Simulation summary

Formula & Symmetry & System & Method & Remark & Result & lab value \\
\hline
Rb2CdSnS4 & I-42m & gap: own, wavelength: 589, thickness: 500 & r²SCAN & - & calculated absorption onset relative to the band gap 0.03 eV; calculated Kane energy at the minimum direct band gap 3.91 eV; refractive index n (λ = 589 nm) 2.25; Δn at 589 nm 0.196 & - \\
GdInO3 & P63cm & - & an independent-particle absorption spectrum (r2SCAN, shifted to HSE06's gap) & - & calculated absorption onset relative to the band gap 0.37 eV; Δn at 589 nm 0.010; refractive index n (λ = 589 nm) 2.02 & - \\
SrGe(BO3)2 & R-3 & - & an independent-particle absorption spectrum (r2SCAN, shifted to HSE06's gap) & - & calculated absorption onset relative to the band gap 0.36 eV; Δn at 589 nm 0.066; refractive index n (λ = 589 nm) 1.72 & - \\
wurtzite GaN & P63mc & - & an independent-particle absorption spectrum (r2SCAN, shifted to HSE06's gap) & - & calculated absorption onset relative to the band gap 0.02 eV; Δn at 589 nm 0.028; refractive index n (λ = 589 nm) 2.29 & refractive index 2.6 (at 400 nm) \\
1T-HfS2 & P-3m1 & - & an independent-particle absorption spectrum (r2SCAN, shifted to HSE06's gap) & - & calculated absorption onset relative to the band gap 0.97 eV; Δn at 589 nm 0.490; refractive index n (λ = 589 nm) 3.07 & refractive index 2.49 \\
wolframite-type MnMoO4 & - & gap: HSE06, wavelength: 365, thickness: 500 & an independent-particle absorption spectrum (r2SCAN+U, shifted to HSE06's gap) & - & calculated absorption onset relative to the band gap 0.16 eV; refractive index n (λ = 365 nm) 2.75; Δn at 365 nm 1.064 & MnMoO4 (C2/m): refractive index 2.11 (mean index, strongly birefringent) \\
Mg2HgCdSe4 & I-42m & - & an independent-particle absorption spectrum (r2SCAN+rVV10, shifted to HSE06's gap) & - & calculated absorption onset relative to the band gap 0.04 eV; Δn at 589 nm 0.035; refractive index n (λ = 589 nm) 2.71 & - \\
CdZnSe2 & P-4m2 & - & an independent-particle absorption spectrum (r2SCAN, shifted to HSE06's gap) & - & calculated absorption onset relative to the band gap 0.05 eV & - \\
K2CuNbSe4 & Fddd & gap: HSE06, wavelength: 589, thickness: 500 & an independent-particle absorption spectrum (r2SCAN, shifted to HSE06's gap) & - & calculated absorption onset relative to the band gap 0.26 eV; refractive index n (λ = 589 nm) 2.55; Δn at 589 nm 0.299 & - \\
Zn8Te7S & F-43m & - & an independent-particle absorption spectrum (r2SCAN, shifted to HSE06's gap) & - & calculated absorption onset relative to the band gap 0.10 eV & - \\
ilmenite-type ZnTiO3 & - & gap: HSE06, wavelength: 589, thickness: 500 & an independent-particle absorption spectrum (r2SCAN, shifted to HSE06's gap) & - & calculated absorption onset relative to the band gap 0.11 eV; refractive index n (λ = 589 nm) 2.26; Δn at 589 nm 0.160 & - \\
Li8TaO6 & P-1 & - & an independent-particle absorption spectrum (r2SCAN, shifted to HSE06's gap) & - & calculated absorption onset relative to the band gap 0.27 eV; Δn at 589 nm 0.194; refractive index n (λ = 589 nm) 2.00 & - \\
Cu2CdSiSe4 & Pmn21 & gap: own, wavelength: 589, thickness: 500 & r²SCAN & - & calculated absorption onset relative to the band gap 0.15 eV; calculated Kane energy at the minimum direct band gap 1.30 eV; refractive index n (λ = 589 nm) 2.95; Δn at 589 nm 0.129 & - \\
Ca3PbS4 & Pmmm & gap: HSE06, wavelength: 589, thickness: 500 & an independent-particle absorption spectrum (r2SCAN, shifted to HSE06's gap) & - & calculated absorption onset relative to the band gap 0.24 eV; refractive index n (λ = 589 nm) 2.69; Δn at 589 nm 0.412 & - \\
MgGe(BO3)2 & R-3 & - & an independent-particle absorption spectrum (r2SCAN, shifted to HSE06's gap) & - & calculated absorption onset relative to the band gap 0.15 eV; Δn at 589 nm 0.083; refractive index n (λ = 589 nm) 1.75 & - \\
PaTaO5 & C2/c & - & an independent-particle absorption spectrum (r2SCAN, shifted to HSE06's gap) & - & calculated absorption onset relative to the band gap 0.34 eV; Δn at 589 nm 0.134; refractive index n (λ = 589 nm) 2.16 & - \\
GaAlN2 & Pna21 & - & an independent-particle absorption spectrum (r2SCAN+rVV10, shifted to HSE06's gap) & - & calculated absorption onset relative to the band gap 0.04 eV; Δn at 589 nm 0.035; refractive index n (λ = 589 nm) 2.15 & - \\
SrV2O5 & Pmmn & gap: HSE06, wavelength: 319, thickness: 500 & an independent-particle absorption spectrum (r2SCAN+U, shifted to HSE06's gap) & - & calculated absorption onset relative to the band gap 0.07 eV; refractive index n (λ = 319 nm) 2.27; Δn at 319 nm 0.552 & - \\
Pb(C3H2O2N3)Br·H2O & Pna21 & - & an independent-particle absorption spectrum (r2SCAN, shifted to HSE06's gap) & - & calculated absorption onset relative to the band gap 0.12 eV; Δn at 589 nm 0.115; refractive index n (λ = 589 nm) 1.84 & - \\
Li7Cu2N3 & R-3m & - & an independent-particle absorption spectrum (r2SCAN+rVV10, shifted to HSE06's gap) & - & calculated absorption onset relative to the band gap 0.68 eV; Δn at 589 nm 1.076; refractive index n (λ = 589 nm) 2.94 & - \\
La2Fe2Se5 & Cmc21 & gap: own, wavelength: 589, thickness: 500 & r²SCAN & - & calculated absorption onset relative to the band gap 0.00 eV; refractive index n (λ = 589 nm) 3.17; Δn at 589 nm 0.439 & - \\
kesterite Cu2ZnGeS4 & I-4 & gap: own, wavelength: 589, thickness: 500 & r²SCAN & - & calculated absorption onset relative to the band gap 0.09 eV; calculated Kane energy at the minimum direct band gap 1.32 eV; refractive index n (λ = 589 nm) 3.07; Δn at 589 nm 0.057 & refractive index 2.65 (at 886 nm, variable-angle spectroscopic ellipsometry) \\
Mg3HgS4 & P-43m & - & an independent-particle absorption spectrum (r2SCAN, shifted to HSE06's gap) & - & calculated absorption onset relative to the band gap 0.01 eV & - \\
BaCoTeO6 & P312 & gap: own, wavelength: 589, thickness: 500 & r2SCAN+U+rVV10 & - & calculated absorption onset relative to the band gap 0.04 eV; calculated Kane energy at the minimum direct band gap 0.07 eV; refractive index n (λ = 589 nm) 2.60; Δn at 589 nm 0.545 & - \\
Ca3AlSb3 & Pnma & - & an independent-particle absorption spectrum (r2SCAN+rVV10, shifted to HSE06's gap) & - & calculated absorption onset relative to the band gap 0.74 eV; Δn at 589 nm 0.478; refractive index n (λ = 589 nm) 4.30 & - \\
AgMgInSe3 & Cm & - & an independent-particle absorption spectrum (r2SCAN+rVV10, shifted to HSE06's gap) & - & calculated absorption onset relative to the band gap 0.17 eV; Δn at 589 nm 0.168; refractive index n (λ = 589 nm) 2.71 & - \\
Na2TeO3 & P21/c & gap: HSE06, wavelength: 589, thickness: 500 & an independent-particle absorption spectrum (r2SCAN, shifted to HSE06's gap) & - & calculated absorption onset relative to the band gap 0.07 eV; refractive index n (λ = 589 nm) 1.91; Δn at 589 nm 0.151 & - \\
Ba2HoTaO6 & I4/m & gap: HSE06, wavelength: 589, thickness: 500 & an independent-particle absorption spectrum (r2SCAN, shifted to HSE06's gap) & 4f levels left out & calculated absorption onset relative to the band gap 0.18 eV; refractive index n (λ = 589 nm) 2.05; Δn at 589 nm 0.005 & - \\
olivine-type NaYGeO4 & - & - & an independent-particle absorption spectrum (r2SCAN, shifted to HSE06's gap) & - & calculated absorption onset relative to the band gap 0.25 eV; Δn at 589 nm 0.029; refractive index n (λ = 589 nm) 1.74 & - \\
cubic NiO & - & gap: HSE06, wavelength: 207, thickness: 500 & an independent-particle absorption spectrum (r2SCAN+U, shifted to HSE06's gap) & - & calculated absorption onset relative to the band gap 0.51 eV; refractive index n (λ = 207 nm) 1.94; Δn at 207 nm 0.051 & refractive index 2.27 (bunsenite, rock-salt, at 671 nm), size of the birefringence 0.003 (at 590 nm, thin layer, single antiferromagnetic domain below Néel temperature, optic axis [111], approximate) \\
Dy6NpO12 & R-3 & - & an independent-particle absorption spectrum (r2SCAN, shifted to HSE06's gap) & 4f levels left out & calculated absorption onset relative to the band gap 0.45 eV & - \\
CdBe4Te5 & I-4 & gap: HSE06, wavelength: 589, thickness: 500 & an independent-particle absorption spectrum (r2SCAN, shifted to HSE06's gap) & - & calculated absorption onset relative to the band gap 0.63 eV; refractive index n (λ = 589 nm) 2.83; Δn at 589 nm 0.017 & - \\